Simulation summary

Calculations on ZrTaC₂ (P4/mmm) with MACE-MPA-0 (machine-learned potential) yield a volume of 12 Å³/atom.

Calculations on YSc2N3 (Immm) with r2SCAN yield a volume of 13 Å³/atom.

Calculations on CuInTe₂ (C2/m) with PBE yield a volume of 25 Å³/atom. Experimentally, CuInTe2 (I-42d) has a volume of 29.33 Å³/atom (diffraction).

Calculations on spinel CdGa₂O₄ with LDA yield a volume of 11 Å³/atom.